{"compound": "rhombohedral GeSe", "space_group": "R3m", "system": "sheet, 3 layers", "experiment": "GeSe (Pnma): work function = 5.27 eV (photoemission)", "method": "rev-vdW-DF2", "remark": "doubtful", "work function [eV]": 5.30}
{"compound": "Cu4Al", "space_group": "R-3m", "system": "(10-11) surface, 9.0 Å film", "method": "DFT (r2SCAN)", "work function [eV]": 4.32}
{"compound": "OsSbS", "space_group": "P21/c", "system": "(001) surface, 5.8 Å film", "method": "DFT-PBEsol", "work function [eV]": 4.69}
{"compound": "orthorhombic Al2Ni(0 0 1) slab", "space_group": "#71", "system": "12.0 Å film", "method": "DFT (LDA)", "work function [eV]": 4.08}